revTPSS gives a rock-salt calcium selenide(110) slab (#225) (slab thickness = 8.4 Å) an electron affinity of 2.3 eV. In the lab, CaSe (Fm-3m) shows an electron affinity of 2.32 eV (temperature dependence of conductivity and thermionic emission). PBE0 gives monoclinic NbSbO₅ (#9) a calculated Eg of 4.4 eV. PBEsol predicts that Mn replacing Sc in tetragonal BaSc₄Si₃ (#123) (25% Mn doping) has a density of states within about 0.4 eV of the Fermi energy of 0.792 states/eV per atom, a spin polarization near the Fermi level of -11.36 %, a total spin moment ms of the cell of 3.223 μ_B and a largest single-site spin moment (m_max) of 3.684 μ_B. PBEsol gives an isolated sheet of Sc₂Ge₂S₅ an a of 3.726 angstrom and a height difference Δz between the highest and lowest atoms of 12.02 angstrom.